Computed values

Mg2Cu3Si-type Mn<sub>2</sub>Co<sub>3</sub>Ge
functional: PBEsol
elastic constant C13: 109.5 GPa
elastic constant C33: 246.1 GPa
elastic constant C44: 49.78 GPa
largest spin moment on one atom: 3.321 μB
Poisson's ratio (Hill average): 0.344
longitudinal speed of sound in a polycrystal: 5.347 km/s

BaAuZn in Cmcm
functional: PET-OMAD-S (machine-learned potential)
bulk modulus: 44 GPa

Cs4K2SbP in P-6m2, -1% uniaxial strain along [0001]
functional: SCAN0
calculated band gap: 1.4 eV

Mg<sub>3</sub>Y<sub>3</sub>PtCu<sub>2</sub> in P-62m, external pressure of 8 GPa
functional: LDA
density of states within about 0.2 eV of the Fermi level: 0.930 states/eV per atom

CsRbCd<sub>2</sub>Bi<sub>2</sub> in P4mm
functional: WC
calculated band gap: 0.0 eV

LuRuZn<sub>4</sub> in F-43m
functional: PET-OMAD-S (machine-learned potential)
longitudinal speed of sound in a polycrystal: 4.534 km/s
transverse speed of sound in a polycrystal: 2.409 km/s
elastic Debye temperature: 327.5 K

BaCu<sub>4</sub>P<sub>2</sub> in R-3m
functional: r2SCAN
formation energy: -0.4 eV/atom

Hf<sub>2</sub>VS<sub>2</sub>Se<sub>4</sub> in P-3m1
functional: r2SCAN+D3(BJ)+SOC
net magnetic moment: 0.1 μB/atom

Ti4ZnRh in P4/nmm, -0.75% uniaxial strain along [110]
functional: r2SCAN
volume: 16 Å³/atom

ScHSSe in Cmc2<sub>1</sub>, biaxially strained by +3% in the (010) plane
functional: r2SCAN+rVV10
volume: 22 Å³/atom

ZrPtS<sub>3</sub>Se in Cm
functional: LDA
calculated smallest direct gap: 0.610 eV

Bi<sub>3</sub>S<sub>3</sub>O<sub>2</sub> in I4/mmm
functional: HSE06+D3
lattice constant a: 3.916 Å
lattice constant c: 42.58 Å
density: 7.681 g/cm³
mean distance to the nearest neighbour: 2.392 Å
shortest distance from O to its first shell of neighbours: 2.326 Å
longest distance from O to its first shell of neighbours: 2.327 Å
expt.: a = 3.967, c = 41.285 Å (diffraction)